When Ca2YAgAu2In3 in Amm2 is calculated with DFT-r2SCAN, the nearest neighbours (Ag–In) is 2.85 Å, the nearest neighbours (Au–In) is 2.93 Å, the nearest neighbours (Y–Au) is 3.05 Å and the nearest neighbours (Ca–Au) is 3.10 Å. We ran DFT-r2SCAN on Sr3Ga4Sn4 in Immm and found that its wavelength (dip in reflectance) is 690 nm and its reflectance (dip in reflectance) is 47 %. We ran r²SCAN+rVV10 on C20H23N3O6S2 in P1 and found that its electrons per atom (filled shells, C 2p) is 2.8, its band centre from the valence band top (filled shells, C 2p) is -5.91 eV, its electrons per atom (filled shells, H 1s) is 0.6, its band centre from the valence band top (filled shells, H 1s) is -6.70 eV, its electrons per atom (filled shells, O 2p) is 4.7 and its band centre from the valence band top (filled shells, O 2p) is -4.46 eV. When Pd6Au5Sb in Immm is calculated with DFT-r2SCAN (remark: metallic, and in good metals electrons carry most of the heat), the bulk over shear modulus is 4.03, the longitudinal sound speed is 3.78 km/s, the transverse sound speed is 1.63 km/s, the mean sound speed is 1.84 km/s, the Debye temperature is 215 K and the minimum lattice thermal conductivity is 0.60 W/(m K). We ran DFT-r2SCAN on La2PdAl3 in R-3m and found that its energy of formation is -0.67 eV per atom. When CaYGa2 in Amm2 is calculated with DFT-r2SCAN, the plasma frequency is 2.55 eV, the rms Fermi velocity is 3.98 ×10⁵ m/s, the resistivity times mean free path is 32.6 ×10⁻¹⁶ Ω m², the lowest plasma frequency is 1.17 eV, the highest plasma frequency is 3.52 eV and the resistivity times mean free path along best axis is 16.4 ×10⁻¹⁶ Ω m². We ran DFT-r2SCAN on TlMgRu2O8 in C2/m and found that its field gradient Vzz (Tl) is -11.5 ×10²¹ V/m², its field gradient's asymmetry (Tl) is 0.01, its field gradient Vzz (Mg) is -0.40 ×10²¹ V/m², its field gradient's asymmetry (Mg) is 0.39, its quadrupole coupling size (Mg) is 1.91 MHz and its highest NQR line (Mg) is 0.557 MHz. We ran r²SCAN+rVV10 on C6H11Cl2N3O10 in P-1 and found that its volume is 9.7 Å³ per atom. In the lab, it shows a volume of 10.13 Å³/atom (115 K, diffraction). When Cu2ZnTe3 in Cc is calculated with r²SCAN+rVV10, the volume is 25.6 Å³ per atom. We ran DFT-r2SCAN on SrAuAs in P6_3/mmc and found that its quadrupole coupling size (As) is 123 MHz and its highest NQR line (As) is 61.4 MHz. When Ca3Ni7B2 in R-3m is calculated with DFT-r2SCAN, the permittivity at 633 nm (ε1) is -5.9 and the permittivity at 633 nm (ε2) is 15. When ScGa(BO3)2 in R-3 is calculated with DFT-r2SCAN, the distance to the next valence band is 0.00 eV. When Sc6PSe5 in C2/m is calculated with DFT-r2SCAN, the electrons per atom (filled shells, Sc 3d) is 1.9, the band centre from the Fermi level (filled shells, Sc 3d) is -3.13 eV, the electrons per atom (filled shells, P 3p) is 4.0, the band centre from the Fermi level (filled shells, P 3p) is -3.89 eV, the electrons per atom (filled shells, Se 4p) is 4.8 and the band centre from the Fermi level (filled shells, Se 4p) is -4.90 eV. We ran DFT-r2SCAN on the Mössbauer signal from 57Fe nuclei in arsenopyrite (FeAsS) and found that its isomer shift against α-iron (Fe) is 0.20 mm/s, its quadrupole splitting (Fe) is -0.98 mm/s, its field gradient Vzz (Fe) is -5.84 ×10²¹ V/m² and its field gradient's asymmetry (Fe) is 0.26. We ran r²SCAN+rVV10 on C17H19IrOS in P-1 and found that its electron mass (at 12° from [01−1]) is 12 m_e and its electron mass (at 14° from [011]) is 24 m_e. When C26H29HgNO3 in P1 is calculated with r²SCAN+rVV10, the nearest neighbours (H–C) is 1.08 Å, the nearest neighbours (C–O) is 1.36 Å, the nearest neighbours (C–C) is 1.39 Å, the nearest neighbours (N–C) is 1.45 Å and the nearest neighbours (Hg–C) is 2.08 Å. We ran r²SCAN+U on CoFe2F8 in I-42m and found that its energy of formation is -2.50 eV per atom. We ran r²SCAN+rVV10 on Tl2PuGeTe4 in P2/m and found that its mean Bader charge (Tl) is 0.45 e, its mean Bader charge (Pu) is 1.56 e, its mean Bader charge (Ge) is 0.51 e and its mean Bader charge (Te) is -0.74 e. When La5MgIn4 in P4/mmm is calculated with DFT-r2SCAN, the electrons per atom (filled shells, In 5p) is 2.0 and the band centre from the Fermi level (filled shells, In 5p) is -1.41 eV. When CaCuGe2 in Cmcm is calculated with DFT-r2SCAN, the colour CIELAB (L*) is 73, the colour CIELAB (a*) is 4, the colour CIELAB (b*) is -1 and the colour CIELAB (C*) is 4. When Mg3Ag2Ga3 in Cmcm is calculated with DFT-r2SCAN, the wavelength (dip in reflectance) is 630 nm and the reflectance (dip in reflectance) is 66 %. We ran r²SCAN+rVV10 on BaLaMnSe3 in Cmcm and found that its mean Bader basin volume (Ba) is 27.8 Å³, its mean Bader basin volume (La) is 22.3 Å³, its mean Bader basin volume (Mn) is 15.0 Å³ and its mean Bader basin volume (Se) is 35.0 Å³. When Au5In4Al in P1 is calculated with DFT-r2SCAN, the states at Fermi level with spin-orbit coupling is 0.31 per eV per atom. We ran DFT-r2SCAN on Au5Zn2 in Ibam and found that its unscreened plasma energy of free electrons is 6.03 eV, its least unscreened plasma energy over polarisations is 5.31 eV, its plasmonic quality −ε1/ε2 at 633 nm is 1.2, its sunlight absorbed by an opaque piece is 24 %, its daylight through a 10 nm film is 29 % and its width of hyperbolic range is 0.00 eV. We ran r²SCAN+rVV10 on Pb2AuUS5 in Cmc2_1 and found that its nearest neighbours (Au–S) is 2.41 Å, its nearest neighbours (U–S) is 2.59 Å and its nearest neighbours (Pb–S) is 2.78 Å. When C12H40As2Mn3N8S8 in P-1 is calculated with r²SCAN+rVV10, the shear modulus is 5.5 GPa, the Young's modulus is 14.7 GPa, the Poisson ratio is 0.33, the density is 1.90 g/cm³, the hydrostatic bulk modulus is 13.6 GPa and the universal anisotropy index is 3.4. We ran DFT-r2SCAN on Pd2Pt9Ag in P4/mmm and found that its magnetisation is 0.080 T and its spin polarisation at Fermi level is -18 %. We ran DFT-r2SCAN on VWMoCr in F-43m (remark: metallic, and in good metals electrons carry most of the heat) and found that its bulk over shear modulus is 1.82, its longitudinal sound speed is 5.37 km/s, its transverse sound speed is 3.02 km/s, its mean sound speed is 3.36 km/s, its Debye temperature is 413 K and its minimum lattice thermal conductivity is 1.1 W/(m K). We ran DFT-r2SCAN on Hf3Ga2Al2 in Immm and found that its reflectance (450 nm) is 48 %, its reflectance (550 nm) is 50 %, its reflectance (633 nm) is 49 % and its reflectance (650 nm) is 50 %. We ran r²SCAN + SOC on KTl2TaSe4 in I-42m and found that its valence spin splitting is 25 meV, its valence spin splitting coefficient α is 0.53 eV Å, its conduction spin splitting is 310 meV and its conduction spin splitting coefficient α is 1.1 eV Å. We ran DFT-r2SCAN on HfZr2Rh in Cmcm and found that its interband ε2 (3 eV) is 16 and its interband ε2 (5 eV) is 10. When Rb3PbMg2Cl9 in P-3m1 is calculated with r²SCAN+rVV10, the field gradient Vzz (Pb) is -3.71 ×10²¹ V/m², the field gradient's asymmetry (Pb) is 0.00, the field gradient Vzz (Mg) is 0.063 ×10²¹ V/m², the field gradient's asymmetry (Mg) is 0.00, the quadrupole coupling size (Mg) is 0.304 MHz and the highest NQR line (Mg) is 0.091 MHz.